DFT results

r²SCAN gives ZrRhPtAu in Pmmm a lattice constant a of 3.845 Å, a lattice constant b of 4.056 Å, a lattice constant c of 4.200 Å, a density of 14.86 g/cm³ and a mean distance to the nearest neighbour of 2.794 Å.
PBEsol+DMFT predicts that CsCl-type CoFe (+2.4% (110) biaxial strain, out-of-plane dimension fixed) has a largest lasting moment of a d shell in the paramagnet of 2.495 μB and a largest instantaneous moment of a d shell of 2.733 μB.
GGA-PBEsol predicts that BaAl<sub>2</sub>SiSe<sub>6</sub> in #1 (+2.4% (010) biaxial strain, out-of-plane dimension fixed) (remark: without LO-TO splitting) has a highest zone-center phonon of 426 cm⁻¹.
HISS+SOC predicts that barium zinc silicide (Ba<sub>2</sub>Zn<sub>3</sub>Si) in #187 has a density of states within about 0.2 eV of the Fermi level of 0.435 states/eV per atom.
GGA-PBEsol predicts that Ca2SnO4 in Pbam (at 6 GPa) has a static dielectric constant of 11.3.
BEEF-vdW gives ordered CaZnSe<sub>0.5</sub>S<sub>1.5</sub> in #5 a hole mass (harmonic mean over directions) of 0.873 m_e.
r²SCAN predicts that Mg3BN3 in P4/mmm (started as P4/mmm) (remark: without LO-TO splitting) has a highest zone-center phonon of 1778 cm⁻¹.
HSE gives zirconium selenide (ZrSe) in #194 a computed band gap of 0.00 eV.
r2SCAN+SOC predicts that V6CN2 in P312 has a density of states within about 0.2 eV of the Fermi level of 0.466 states/eV per atom.
HSE gives yttrium lutetium aluminum oxide (Y<sub>2</sub>LuAlO<sub>6</sub>) in #148 (biaxial ε<sub>∥</sub> = +1%, (10-10) plane) a computed smallest direct gap of 5.872 eV.
r2SCAN+rVV10 predicts that iron niobium oxide (FeNbO<sub>4</sub>) in #22 has a formation energy of -2.39 eV per atom.
HSE gives Na<sub>2</sub>In<sub>3</sub>Br<sub>4</sub>Cl in #12 a computed band gap of 2.42 eV.
GW (G0W0@r2SCAN) predicts that rubidium gold sulfide (RbAuS) in #63 has a computed smallest direct gap of 3.487 eV.
PBEsol+SOC predicts that strontium europium copper arsenide (SrEuCu<sub>2</sub>As<sub>2</sub>) in #164 has a density of states within about 0.2 eV of the Fermi level of 0.947 states/eV per atom, a largest spin moment on one atom of 6.490 μB and a largest orbital moment on one atom, in size of 0.432 μB.
HSE predicts that the V-Mo compound VMo in #65 has a density of states within about 0.2 eV of the Fermi level of 0.660 states/eV per atom and a mean Fermi velocity of 6.987 10⁵ m/s.
HSE gives the Mo-Pd-Zn compound MoPd<sub>3</sub>Zn<sub>2</sub> in #123 a density of states within about 0.2 eV of the Fermi level of 0.378 states/eV per atom.
GGA-PBEsol gives wurtzite BeTe (+2.4% (0001) biaxial strain, out-of-plane dimension fixed) a computed band gap of 2.08 eV. As measured, unstrained BeTe (F-43m) has a band gap of 2.8 eV.
r²SCAN gives SiSe<sub>2</sub> in #122 (biaxial ε<sub>∥</sub> = +3.6%, (001) plane) a lattice constant a of 6.098 Å, a lattice constant c of 8.816 Å, a density of 3.769 g/cm³, a mean distance to the nearest neighbour of 2.293 Å, a shortest distance from Se to its first shell of neighbours of 2.293 Å and a longest distance from Se to its first shell of neighbours of 2.293 Å. Experiment gives unstrained SiSe2 (Ibam) a density of 3.65 g/cm³.
HSE predicts that stannite-type CuMn<sub>2</sub>InSe<sub>4</sub> (biaxial ε<sub>∥</sub> = -0.75%, (001) plane) has a lattice constant a of 5.823 Å, a lattice constant c of 11.89 Å, a density of 4.977 g/cm³, a mean distance to the nearest neighbour of 2.499 Å, a shortest distance from Mn to its first shell of neighbours of 2.552 Å and a longest distance from Mn to its first shell of neighbours of 2.552 Å. In experiments on unstrained CuMn2InSe4 (I-42m), a = 5.811, c = 11.574 Å (powder X-ray diffraction).
GGA-PBEsol predicts that Na<sub>3</sub>Sr<sub>3</sub>P<sub>2</sub>Sb in #189 (remark: without LO-TO splitting) has a highest zone-center phonon of 219 cm⁻¹.
rVV10 gives titanium zinc aluminum nitride (Ti<sub>4</sub>ZnAlN<sub>2</sub>) in #187 a volume of 13.3 Å³ per atom.
PET-MAD-S 1.6 (machine-learned potential) gives palladium gallium selenide (Pd<sub>5</sub>GaSe) in #123 a shear modulus (Hill average) of 45.66 GPa, a Young's modulus (Hill average) of 122.5 GPa, an elastic constant C11 of 172.1 GPa, an elastic constant C12 of 107.3 GPa, an elastic constant C13 of 105.6 GPa and an elastic constant C33 of 177.2 GPa.
GGA-PBEsol gives calcium manganese chromium selenide (CaMnCr<sub>4</sub>Se<sub>8</sub>) in #216 a volume of 22.0 Å³ per atom.
r²SCAN predicts that ordered AlP<sub>0.25</sub>As<sub>0.5</sub>Sb<sub>0.25</sub> in #25 has an electron effective mass of 0.29 electron masses.